Crystal & Space group & Method & Result & experiment \\
\hline
Lu2TaO4(AsO4) & I-4 & DFT (r2SCAN) & magnetic moment 0.0 μB/atom & - \\
CsRb2P & P63/mmc & hybrid DFT (HSE06) & calculated E$_g$ 0.4 eV & - \\
AsK$_2$Na & P6$_3$/mmc & r²SCAN+rVV10 & calculated minimum vertical gap between the valence and conduction bands 0.62 eV & - \\
LuW2B6 & P6/mmm & DFT (r2SCAN) & cell volume per atom 9 Å3/atom & - \\
C$_2$H$_5$SBr & P2$_1$ & r²SCAN+D4 & ΔH$_f$ -0.1 eV per atom & - \\
AlHPbSr & P4/nmm & r²SCANh & ΔH$_f$ -0.4 eV per atom & - \\
AgS$_2$Sc & R3m & DFT (r2SCAN) & magnetic moment 0.0 μB/atom & - \\
Na$_3$O$_4$V & I$\bar{4}$2m & hybrid DFT (HSE06) & calculated E$_g$ 5.6 eV & - \\
Rb$_2$(OH)$_2$·H$_2$O & Pm & r²SCAN+rVV10 & ΔH$_f$ -1.3 eV per atom & - \\
SiTc$_3$Zr$_2$ & P6$_3$/mmc & DFT (r2SCAN) & magnetic moment 0.0 μB/atom & - \\
BrCl$_3$H$_2$O & Cm & vdW-DF2 & ΔH$_f$ -0.5 eV per atom & - \\
B$_4$CrMn & P$\bar{6}$m2 & DFT (PBE) & shear modulus G 211.4 GPa; modulus of elasticity in tension 504 GPa & - \\
Li2NiO2 & P-3m1 & r²SCAN+rVV10 & magnetic moment 0.0 μB/atom & - \\
Mo2O5 & C2/c & r²SCAN+U & density ρ 4.19 g/cm^3; formation energy ΔE$_{cp}$ relative to the most competing phases 43 meV per atom; density of states at the Fermi level 0.04 per eV per atom & - \\
Cl$_4$Te$_4$Zr & Cm & r²SCAN+D4 & cell volume per atom 31 Å3/atom & - \\
CsMnI3 & Pm-3m & r²SCAN+rVV10 & cell volume per atom 38 Å3/atom & CsMnI3 (P63/mmc): volume = 40.42 Å³/atom (diffraction) \\